Simulation summary

Within PBEsol, Ti2Cu3Al in Cmmm is found to have an average volume per atom of 13.6 Å^3/atom.
Within r²SCAN+rVV10, Sn3Se4 in C2/m is found to have an average volume per atom of 27.5 Å^3/atom.
Measurements on CaZn2P2 (P-3m1) find a volume of 19.31 Å³/atom (diffraction). CaZn2P2 in P-3m1 was studied in PBEsol, where its average volume per atom equals 18.5 Å^3/atom.
MgScAg10 in Imm2 was studied in PBEsol, where its average volume per atom equals 17.1 Å^3/atom.
Within HSE06, Cd8S6TeSe in Pm is found to have an average volume per atom of 27.1 Å^3/atom.
Within PBEsol, Ti6Ni2N in C2/m is found to have an average volume per atom of 13.7 Å^3/atom.
AlIn3O4 in Amm2 was studied in rSCAN, where its average volume per atom equals 16.7 Å^3/atom.
Ba7SrPd2Au6 in Fmm2 was studied in r2SCAN, where its average volume per atom equals 32.4 Å^3/atom.
Within MACE-MPA-0 (machine-learned potential), Fe2Ir4Pt3 in C2/m (remark: not the ground state) is found to have an average volume per atom of 14.4 Å^3/atom.
Measurements on VIr (Cmmm) find a volume of 13.67 Å³/atom (diffraction). Within PBEsol, α-VIr in Cmmm is found to have an average volume per atom of 13.4 Å^3/atom.
Within r2SCAN, MgPb4Se5 in C2/m is found to have an average volume per atom of 27.7 Å^3/atom.
Within r2SCAN, Au4Ag3Sn2 in C2/m is found to have an average volume per atom of 18.8 Å^3/atom.
WCr5 in P-1 was studied in HSE06, where its average volume per atom equals 12.0 Å^3/atom.
Within r2SCAN, CsNaSb in I4/mmm is found to have an average volume per atom of 42.2 Å^3/atom.
Mo4Se6TeS in P1 was studied in HSE06+D3(BJ), where its average volume per atom equals 19.8 Å^3/atom.
Within SevenNet-l3i5 (machine-learned potential), Sc2ZrZn in P4/mmm is found to have an average volume per atom of 21.8 Å^3/atom.
Within PBEsol, VIrCuGa in F-43m is found to have an average volume per atom of 13.2 Å^3/atom.
SrMgZn2F8 in Cmmm was studied in MACE-MPA-0 (machine-learned potential), where its average volume per atom equals 13.8 Å^3/atom.
Within r2SCAN, AgCdAlTe3 in Cm is found to have an average volume per atom of 32.3 Å^3/atom.
Within PET-MAD-S 1.6 (machine-learned potential), MgCu2I4 in I-42m is found to have an average volume per atom of 32.3 Å^3/atom.
Experiment gives CrSi2 (P6422) a volume of 12.02 Å³/atom (diffraction). chromium disilicide in Fddd was studied in PBEsol, where its average volume per atom equals 11.6 Å^3/atom.
Within PBEsol, Na2LiCa6N3Se3 in C2/m (remark: doubtful: it relaxed to a cell whose proportions differ from the given one's by over 8%) is found to have an average volume per atom of 19.5 Å^3/atom.
La2AlInO2 in P4mm was studied in PBEsol, where its average volume per atom equals 22.4 Å^3/atom.
Ni5AlSeS in Cmcm was studied in rev-vdW-DF2, where its average volume per atom equals 14.0 Å^3/atom.